{"formula": "Sn4SSe3", "sg": "Pm", "experiment": "Sn4SSe3 (alloy, Pnma): band gap 0.94 eV (300 K)", "xc": "GW (G₀W₀@PBE)", "computed band gap [eV]": 0.86}
{"formula": "orthorhombic TiNiSi", "sg": "Pnma", "case": "-1% biaxial strain in the (001) plane", "xc": "r2SCAN meta-GGA", "computed band gap [eV]": 0.00}
{"formula": "InSn2NbO6", "sg": "P4/mmm", "case": "on the lattice of InPb2NbO6", "xc": "HSE06@PBE", "remark": "doubtful: the step to a band edge, which was taken from another method's bands, may not hold here", "computed band gap [eV]": 2.51}
{"formula": "Fe4N", "sg": "P-43m", "xc": "DFT (PBEsol)", "computed band gap [eV]": 0.00}
{"formula": "YLuAl2O6", "sg": "P-3m1", "case": "+1% biaxial strain in the (10-10) plane", "xc": "r2SCAN meta-GGA", "computed band gap [eV]": 4.21}
{"formula": "Na3As-type Rb3As", "sg": "P63/mmc", "case": "-2% biaxial strain in the (0001) plane", "xc": "PBE+D4", "computed band gap [eV]": 0.00}
{"formula": "WMoSe2Te2", "sg": "P3m1", "case": "+0.75% biaxial strain in the (0001) plane", "xc": "PBE0", "computed band gap [eV]": 1.65}
{"formula": "InGaTeSe", "sg": "P2/m", "case": "+1.6% uniaxial strain along [001], other dimensions held", "xc": "r2SCAN meta-GGA", "computed band gap [eV]": 0.00}
{"formula": "TaNb4CrN6", "sg": "P3m1", "xc": "DFT-LDA", "computed band gap [eV]": 0.00}
{"formula": "BaPbZr2O6", "sg": "Cm", "case": "-0.75% biaxial strain in the (100) plane", "xc": "HSE06@PBE", "computed band gap [eV]": 5.17}
{"formula": "SrTiN2", "sg": "P4/nmm", "experiment": "band gap 1.63 eV (polycrystal, optical absorption edge)", "xc": "HSE06 hybrid DFT", "computed band gap [eV]": 1.86}
{"formula": "La2LuAlO6", "sg": "C2/m", "case": "-3.6% uniaxial strain along [010]", "xc": "r2SCAN meta-GGA", "computed band gap [eV]": 4.28}
{"formula": "Ti2RuFeO6", "sg": "R3", "xc": "DFT (PBEsol)", "computed band gap [eV]": 0.57}
{"formula": "NiZnSSe", "sg": "Cm", "xc": "DFT-LDA", "computed band gap [eV]": 0.00}
{"formula": "InGaO3", "sg": "R-3", "case": "+1.6% biaxial strain in the (0001) plane", "experiment": "unstrained InGaO3 (β-Ga2O3 type, C2/m): band gap 3.3 eV (approximate)", "xc": "DFT (PBEsol)", "computed band gap [eV]": 1.45}
{"formula": "SrPbBiTaO6", "sg": "Amm2", "case": "Amm2 order with 0% unlike pairs", "xc": "HSE06 hybrid DFT", "computed band gap [eV]": 1.01}
{"formula": "Pb2ZrTiO6", "sg": "R3m", "case": "+1.6% biaxial strain in the (0001) plane", "xc": "HSE06 hybrid DFT", "computed band gap [eV]": 4.16}
{"formula": "AlPb2BiO6", "sg": "Fm-3m", "xc": "LAK", "computed band gap [eV]": 0.26}
{"formula": "NaSbBr2Cl2", "sg": "Pm", "case": "+1% biaxial strain in the (100) plane", "xc": "PBE+D3(BJ)", "computed band gap [eV]": 1.74}
{"formula": "Ga3PAs2", "sg": "Imm2", "xc": "PBE0@PBE", "computed band gap [eV]": 2.10}
{"formula": "rutile GeO2", "sg": "P42/mnm", "case": "at 4 GPa", "experiment": "GeO2 (rutile, P42/mnm) at ambient pressure: band gap 4.6 eV", "xc": "HSE06@PBE", "computed band gap [eV]": 3.98}
{"formula": "ScInO3", "sg": "R3c", "case": "on the lattice of ScBiO3", "xc": "LAK", "computed band gap [eV]": 2.81}
{"formula": "AsGa2AlSb4", "sg": "P-4m2", "xc": "HSE06 hybrid DFT", "computed band gap [eV]": 0.00}
{"formula": "β-Si3N4", "sg": "P63/m", "experiment": "Si3N4 (amorphous): band gap 5.0 eV (298 K)", "xc": "PBE0@PBE", "computed band gap [eV]": 6.45}
{"formula": "SnSSe", "case": "nanosheet, on the lattice of PtSSe", "xc": "DFT (PBE)", "computed band gap [eV]": 0.86}
{"formula": "Cd2Hg2SeTe3", "sg": "Pmm2", "xc": "DFT (PBE)", "computed band gap [eV]": 0.00}
{"formula": "PbSiP2", "sg": "P3m1", "xc": "B3PW91", "computed band gap [eV]": 1.07}
{"formula": "PbRu2TiO6", "sg": "R3", "xc": "DFT (PBEsol)", "computed band gap [eV]": 0.00}
{"formula": "LaTe", "sg": "Fm-3m", "case": "on the lattice of YTe", "experiment": "unstrained LaTe (NaCl type, Fm-3m): band gap 0 eV (a metal, no gap)", "xc": "PBEsol+SOC", "computed band gap [eV]": 0.00}
{"formula": "HgTe", "sg": "P3221", "experiment": "HgTe (F-43m): band gap 0 eV (a semimetal, at an unstated temperature)", "xc": "DFT (PBE)", "remark": "doubtful", "computed band gap [eV]": 0.56}
{"formula": "GeSi2O6", "sg": "C222", "case": "+2.4% biaxial strain in the (100) plane", "xc": "r²SCAN+SOC", "computed band gap [eV]": 5.12}
{"formula": "CoNi2Pd", "sg": "I-4m2", "xc": "DFT (PBEsol)", "computed band gap [eV]": 0.00}